Simulation summary

At the r2SCAN meta-GGA level, BeCdSSe in Pmn2₁, orthorhombic (+0.8% biaxial strain in the (001) plane) shows a static dielectric constant of 9.0.
According to r2SCAN meta-GGA, B-type scandia in C2/m, monoclinic (-0.75% uniaxial strain along [001]) has a static dielectric constant of 23.0. In the lab, unstrained Sc2O3 (Ia-3) shows a static permittivity of 14.5.
According to GGA-PBEsol, zinc silicon nitride in R3̄m, rhombohedral has a static dielectric constant of 42.9.
According to r2SCAN meta-GGA, Mg₅BaP₄ in P3̄m1, trigonal (+0.75% uniaxial strain along [1-100]) has a static dielectric constant of 18.9.
According to GGA-PBEsol, PbN₃Cl in P2₁/m, monoclinic (+2.4% uniaxial strain along [001], other dimensions held) has a static dielectric constant of 44.6.
At the r2SCAN meta-GGA level, AlInN2 in P-4m2 (+3% uniaxial strain along [100]) shows a static dielectric constant of 10.3.
According to GGA-PBEsol, KMg4P3 in R-3m has a static dielectric constant of 12.8.
At the r2SCAN meta-GGA level, BeK₂GeTe₄ in I4̄, tetragonal shows a static dielectric constant of 12.3.
At the GGA-PBEsol level, Sn₃Cd₂O₈ in C2/m, monoclinic (at 4.5 GPa) shows a static dielectric constant of 10.4.
At the GGA-PBEsol level, Bi₂Ba₂O₂Se₃ in C2/m, monoclinic shows a static dielectric constant of 35.7.
According to GGA-PBEsol, AgCsI₂ in P4/nmm, tetragonal (on the lattice of CsAgBr2) has a static dielectric constant of 7.6.
At the GGA-PBEsol level, thortveitite (scandium disilicate) (-0.5% uniaxial strain along [001]) shows a static dielectric constant of 10.5.
According to r2SCAN+D4, Cu₂LuLaO₂Se₂ in P4mm, tetragonal (-0.8% uniaxial strain along [100]) has a static dielectric constant of 19.5.
At the GGA-PBEsol level, Zn4Se2STe in I-42m (remark: doubtful) shows a static dielectric constant of 10.5.
According to GGA-PBEsol, ZnBeSeTe in R3m, rhombohedral (+4.5% uniaxial strain along [1-100]) (remark: doubtful) has a static dielectric constant of 9.9.
According to r2SCAN meta-GGA, scheelite-type yttrium orthovanadate (-3% biaxial strain in the (100) plane) has a static dielectric constant of 15.6. Experimentally, unstrained YVO4 (I41/amd) has a static permittivity of 9.9 (polycrystal, microwave dielectric measurement).
According to GGA-PBEsol, Cd₂ZnMgTe₃Se in Cm, monoclinic (remark: doubtful) has a static dielectric constant of 10.8.
According to GGA-PBEsol, orthorhombic perovskite yttrium indium oxide (at 6 GPa) has a static dielectric constant of 39.9. In the lab, YInO3 (hexagonal, P63cm) at ambient pressure shows a static permittivity of 10 (298 K, impedance analysis).
At the GGA-PBEsol level, HgZnBe₂S₄ in P4̄2m, tetragonal shows a static dielectric constant of 10.3.
According to GGA-PBEsol, cesium nitrate in R3m, rhombohedral has a static dielectric constant of 4.7. When CsNO3 (phase not stated) is measured, the static permittivity is 8.3 (single crystal, along c, 298 K, at 500 kHz).
At the r2SCAN meta-GGA level, Pd₂TlRbCs₂S₄ in Cm, monoclinic (+1.12% shear strain between [001] and [010]) shows a static dielectric constant of 12.8.
According to r2SCAN meta-GGA, cristobalite-type germania in P4₁2₁2, tetragonal (-1.5% biaxial strain in the (100) plane, other dimensions held) has a static dielectric constant of 5.5. In experiments on unstrained GeO2 (P42/mnm), the static permittivity is 14.5 (single crystal, in the basal plane, infrared reflectance).
According to GGA-PBEsol, ordered Mg₀.₇₅Zn₀.₂₅S in P4̄3m, cubic has a static dielectric constant of 7.2.
According to r2SCAN meta-GGA, In₄CdP₄Se in R3m, rhombohedral (remark: doubtful) has a static dielectric constant of 12.4.